We ran RPBE on the (0001) facet of hexagonal Ba3Ca2As3 (No. 193) and found that its Ead of N using RPBE is 0.33 eV.
We ran r²SCAN on the (20-21) facet of hexagonal NbP (No. 194) and found that its surface energy γ is 1.9 J/m2.
We ran r²SCAN on trigonal NiTh2O4 (No. 164) and found that its E_form is -3.5 eV/atom.
When cubic Cs2KLuH6 (No. 225) is calculated with r²SCAN, the shear modulus is 13 GPa and the E is 31 GPa.
When Cu2OCl2 (Fddd) is calculated with r²SCAN, the B0 is 41 GPa.
We ran r²SCAN on hexagonal YNi48Rh15 (No. 187) and found that its E_form is 0.0 eV/atom.
We ran r²SCAN on the (112) surface of ZrCoGaAl4 (P4/mmm) (no spin) and found that its WF is 4.6 eV.
Experiment gives Cr2GaN (P63/mmc) an ordered moment of 1.56 μB (for Cr, 6 K, neutron powder diffraction). We ran r²SCAN on MAX-phase Cr2GaN and found that its maximum local moment m_max is 2.20 μ_B, its net magnetization is 0.00 T, its abs((N_↑ − N_↓)/(N_↑ + N_↓)) at EF is 0.00 % and its E(lowest non-FM order) − E(FM) is -158 meV per magnetic atom.